First-principles data

1. Cs2Li2TiS4 [C222]: r2SCANh volume 27.6 Å³/atom
2. B19 NiTi [No. 51], treated as non-magnetic: r2SCAN volume 13.4 Å³/atom; vs measured: NiTi (P21/m): volume 13.69 Å³/atom (diffraction)
3. monoclinic HfCa2O4 [No. 14]: HSE06 theoretical E_g^dir 6.08 eV
4. tetragonal Al3BeMn4 [No. 123]: r2SCAN net magnetization 0.00 μ_B/atom
5. perovskite VKF3: r2SCAN+U+rVV10 fit to orders spin-wave bandwidth from exchange constants fitted to magnetic orderings 26 meV, Weiss constant from a fit to ordered spin states -153 K, magnon velocity v_m by energy-mapping analysis 9.4 km/s; vs measured: Curie-Weiss temperature -220 K (cubic perovskite, magnetic susceptibility)
6. cubic Mn3CaSi4O12 [No. 204]: r2SCAN+U theoretical E_g^dir 4.38 eV
7. monoclinic Cr3Li2S6 [No. 12]: PBE max. atomic moment 2.39 μ_B, saturation magnetisation μ_0M_s 0.00 T, absolute DOS spin polarization at E_F 0.0 %
8. monoclinic SnNa2S3 [No. 9]: r2SCAN mass density 2.87 g/cm³, cohesive energy 3.32 eV atom⁻¹; vs measured: SnNa2S3 (α (low-temperature), monoclinic, C2/c): density 3.39 g/cm³ (experimental density)
9. trigonal Nb6Mn3O11 [No. 164]: r2SCAN+U mass density 6.08 g/cm³, E_hull (compound itself excluded from the hull) -48 meV atom⁻¹
10. tetragonal Al4Ni2Co [No. 123]: r2SCAN max. atomic moment 0.61 μ_B, saturation magnetisation μ_0M_s 0.00 T, absolute DOS spin polarization at E_F 0.0 %, min(E_non-FM) − E_FM -11 meV per magnetic atom
11. Ba2HoBiO6 [Fm-3m]: PBE (remark: 4f levels left out) theoretical E_g^dir 1.86 eV
12. tetragonal Sc2KF7 [No. 139]: r2SCAN theoretical E_g^dir 6.19 eV
13. rhombohedral CrFe3O6 [No. 148]: r2SCAN volume 9.9 Å³/atom
14. rhombohedral Cs3PS3 [No. 160]: r2SCAN+rVV10 rigidity modulus 10 GPa, tensile modulus 26 GPa
15. Be2HBO3F2 [P2]: HSE06 formation energy from the elements -2.60 eV atom⁻¹
16. PbSc2Se4 [Cmcm]: r2SCAN+rVV10 formation energy from the elements -1.58 eV atom⁻¹
17. hexagonal GaFe3Ge2 [No. 191]: r2SCAN mass density 7.26 g/cm³, E_hull (compound itself excluded from the hull) 1 meV atom⁻¹, cohesive energy 4.18 eV atom⁻¹, DOS at the Fermi level 0.31 per eV per atom
18. monoclinic MoAlO4 [No. 12]: r2SCAN+U volume 9.8 Å³/atom
19. CsCl-type RbI [No. 221]: HSE06 formation energy from the elements -1.60 eV atom⁻¹; vs measured: RbI (rock-salt, Fm-3m): formation enthalpy -328.3 kJ/mol (298 K)
20. cubic CdBa2TeO6 [No. 225]: PBE theoretical energy band gap 0.84 eV; vs measured: CdBa2TeO6 (I4/m): band gap 3.3 eV (powder, diffuse reflectance)
21. tetragonal CrCaN [No. 131]: r2SCAN volume 16.3 Å³/atom
22. NaAgO2 [C2/c]: r2SCAN mass loss as O2 in the first decomposition step 9.8 %
23. monoclinic Mg2H13B3 [No. 9]: r2SCAN volume 11.4 Å³/atom
24. tetragonal Cu2PbO4 [No. 88]: r2SCAN mass density 8.65 g/cm³
25. orthorhombic Ir3Ca2NaO9 [No. 63]: r2SCAN volume 11.2 Å³/atom
26. orthorhombic Co2Mn2B [No. 72]: r2SCAN formation energy from the elements -0.04 eV atom⁻¹
27. triclinic Mg5B6O14 [No. 2]: r2SCAN, quasi-harmonic to first order mean linear thermal expansion coefficient at 300 K from r2SCAN 9.7 ppm/°C, mean linear CTE (300–1000 K, r2SCAN) 11.7 ppm/°C, mode-averaged Grüneisen parameter at 300 K calculated with the r²SCAN functional 1.14, r2SCAN thermal pressure coefficient at 300 K 2.84 MPa/K
28. triclinic Mo9Ba4S22 [No. 1]: r2SCAN+rVV10 mass density 4.72 g/cm³, E_hull (compound itself excluded from the hull) 48 meV atom⁻¹, cohesive energy 5.01 eV atom⁻¹
29. K2CoI4 [P21/m]: r2SCAN volume 41.6 Å³/atom
30. Na10Hg2O7 [Fmm2]: r2SCAN mass density 3.98 g/cm³, E_hull (compound itself excluded from the hull) 99 meV atom⁻¹, cohesive energy 2.84 eV atom⁻¹
31. LiSm2IrO6 [P21/c]: r2SCAN transport spin polarization for the optimal current direction 0.0 %, maximal altermagnetic spin-splitting energy 0.00 eV, average AM spin splitting 0.000 eV, E(lowest non-altermagnetic order) − E(lowest altermagnetic order) -19.2 meV per magnetic atom
32. tetragonal InRbSe2 [No. 140]: PBE volume 32.3 Å³/atom; vs measured: InRbSe2 (C2/c): volume 32.77 Å³/atom (diffraction)